Calculated properties

| Compound | Space group | Method | Remark | Polycrystalline transverse sound velocity [km s⁻¹] | Debye temperature from elastic constants [K] | experimental value |
|---|---|---|---|---|---|---|
| Hf-Zr-Ir-Ni compound Hf₃ZrIr₄Ni₄ | Cm, #8 | PET-OMat-S (machine-learned potential) | - | 2.127 | 283.4 | - |
| NaLiV₂Se₃S | C2/m, #12 | PBEsol | - | 3.135 | 403.5 | - |
| HfSi₃Ge₃C₇ | Cm, #8 | PET-OMAD-S (machine-learned potential) | - | 4.346 | 632.3 | - |
| ThPbI₂Br₄ | Cc, #9 | MACE-MPA-0 (machine-learned potential) | - | 1.065 | 101.0 | - |
| CsRbK₂Sr₄Bi₄ | I4mm, #107 | PET-OMat-S (machine-learned potential) | - | 1.044 | 95.68 | - |
| Y-Co-Ir-Pd compound Y₈CoIr₃Pd₂ | Pm, #6 | PET-OMat-S (machine-learned potential) | - | 1.944 | 229.1 | - |
| Ni-Pd-Cu-Sn compound Ni₇PdCu₄Sn₄ | Pmmm, #47 | MACE-MPA-0 (machine-learned potential) | - | 2.486 | 346.7 | - |
| MgCdSeTe | Cc, #9 | PBEsol | - | 1.710 | 183.9 | - |
| K₇RbPd₄S₄Se₄ | P1, #1 | MACE-MPA-0+D3(BJ) (machine-learned potential) | - | 1.985 | 225.1 | - |
| CoSi | R-3m | r²SCAN | - | 3.554 | 541.0 | CoSi (P213): Debye temperature 625 K (single crystal, from elastic constants, from measured low-temperature elastic constants) |
| Mn-Fe-Pd-Ni compound Mn₂Fe₃Pd₃Ni₂ | P4mm, #99 | PBEsol | not the ground state | 2.853 | 407.7 | - |
| lanthanum yttrium bismuth telluride LaY₂BiTe₂ | C2/m, #12 | PBEsol | - | 2.006 | 213.7 | - |